{"compound": "ordered Zr₀.₆Hf₀.₄S₁.₄Se₀.₆", "space_group": "P3m1, #156", "method": "r²SCAN+D3(BJ)", "density [g/cm3]": 5.185, "average nearest-neighbor distance [Å]": 2.585, "length of lattice vector a [Å]": 3.684, "length of lattice vector c [Å]": 29.75, "mean distance d_avg of the 6 nearest atoms from the Hf site [Å]": 2.574}
{"compound": "Ir2NbVO8", "space_group": "Pmmm", "method": "DFT-PBEsol", "density [g/cm3]": 8.520, "average nearest-neighbor distance [Å]": 1.962, "length of lattice vector a [Å]": 3.067, "lattice constant b [Å]": 6.437, "length of lattice vector c [Å]": 6.478}
{"compound": "cadmium tin nitride (CdSnN₂)", "space_group": "I4̄2d, #122", "method": "DFT-r2SCAN", "density [g/cm3]": 6.855, "average nearest-neighbor distance [Å]": 2.122, "length of lattice vector a [Å]": 5.090, "length of lattice vector c [Å]": 9.691, "mean distance d_avg of the 4 nearest atoms from the Cd site [Å]": 2.278}
{"compound": "Fe₂NiZnC", "space_group": "P4/mmm, #123", "method": "DFT-PBEsol", "density [g/cm3]": 7.953, "average nearest-neighbor distance [Å]": 2.013, "length of lattice vector a [Å]": 3.707, "length of lattice vector c [Å]": 3.765, "mean distance d_avg of the 6 nearest atoms from the C site [Å]": 1.863}
{"compound": "Ti₂ZnRh₅", "space_group": "I4/mmm, #139", "method": "DFT-r2SCAN", "density [g/cm3]": 10.04, "average nearest-neighbor distance [Å]": 2.672, "length of lattice vector a [Å]": 5.554, "length of lattice vector c [Å]": 7.247, "mean distance d_avg of the 12 nearest atoms from the Zn site [Å]": 2.707}
{"compound": "NiRu₇", "space_group": "Fm3̄m, #225", "method": "DFT-r2SCAN", "density [g/cm3]": 11.98, "average nearest-neighbor distance [Å]": 2.658, "length of lattice vector a [Å]": 7.517, "mean distance d_avg of the 12 nearest atoms from the Ni site [Å]": 2.658}
{"compound": "Ti₃CoS₆", "space_group": "R3, #146", "system": "R3 ordered phase, 50% dissimilar pairs", "method": "DFT-r2SCAN", "density [g/cm3]": 3.774, "average nearest-neighbor distance [Å]": 2.402, "length of lattice vector a [Å]": 5.921, "length of lattice vector c [Å]": 34.34}
{"compound": "CaSmPd2As2", "space_group": "P-3m1", "method": "DFT-PBEsol", "density [g/cm3]": 7.375, "average nearest-neighbor distance [Å]": 2.676, "length of lattice vector a [Å]": 4.246, "length of lattice vector c [Å]": 7.975, "mean distance d_avg of the 12 nearest atoms from the Sm site [Å]": 3.156}
{"compound": "Gd₃In₃Si", "space_group": "Imm2, #44", "method": "DFT-PBEsol", "density [g/cm3]": 7.931, "average nearest-neighbor distance [Å]": 2.856, "length of lattice vector a [Å]": 4.057, "lattice constant b [Å]": 4.468, "length of lattice vector c [Å]": 19.50, "avg. 1NN shell distance (Gd site) [Å]": 3.243}
{"compound": "cubic Laves phase YCo2", "space_group": "Fd-3m", "method": "DFT-PBEsol", "density [g/cm3]": 7.830, "average nearest-neighbor distance [Å]": 2.637, "length of lattice vector a [Å]": 7.053, "mean distance d_avg of the 16 nearest atoms from the Y site [Å]": 2.956, "experimental value": "a = 7.197 Å (powder XRD)"}
{"compound": "B2Al10AsP7Sb4", "space_group": "Cm", "method": "DFT-r2SCAN", "density [g/cm3]": 3.318, "average nearest-neighbor distance [Å]": 2.334, "length of lattice vector a [Å]": 39.42, "lattice constant b [Å]": 3.879, "length of lattice vector c [Å]": 7.100, "interaxial angle β in the conventional cell [deg]": 99.33}
{"compound": "MnFeGe₂", "space_group": "Cmmm, #65", "method": "DFT-PBEsol", "density [g/cm3]": 8.980, "average nearest-neighbor distance [Å]": 2.478}
{"compound": "ScPtSi", "space_group": "I4₁md, #109", "method": "DFT-PBEsol", "density [g/cm3]": 8.405, "average nearest-neighbor distance [Å]": 2.521, "length of lattice vector a [Å]": 3.796, "length of lattice vector c [Å]": 14.71, "mean distance d_avg of the 12 nearest atoms from the Sc site [Å]": 3.000}
{"compound": "BaPd₂Zn", "space_group": "Pmmn, #59", "method": "DFT-r2SCAN", "density [g/cm3]": 7.350, "average nearest-neighbor distance [Å]": 2.751, "length of lattice vector a [Å]": 4.390, "lattice constant b [Å]": 7.102, "length of lattice vector c [Å]": 6.023, "mean distance d_avg of the 6 nearest atoms from the Zn site [Å]": 2.599}
{"compound": "β-silver orthovanadate", "method": "DFT-r2SCAN", "density [g/cm3]": 6.002, "average nearest-neighbor distance [Å]": 1.946, "length of lattice vector a [Å]": 4.973, "length of lattice vector c [Å]": 9.813, "mean distance d_avg of the 4 nearest atoms from the V site [Å]": 1.723}
{"compound": "Zr2Ti2Fe2As3", "space_group": "Ima2", "method": "DFT-r2SCAN", "density [g/cm3]": 7.355, "average nearest-neighbor distance [Å]": 2.533, "length of lattice vector a [Å]": 7.148, "lattice constant b [Å]": 11.32, "length of lattice vector c [Å]": 6.859}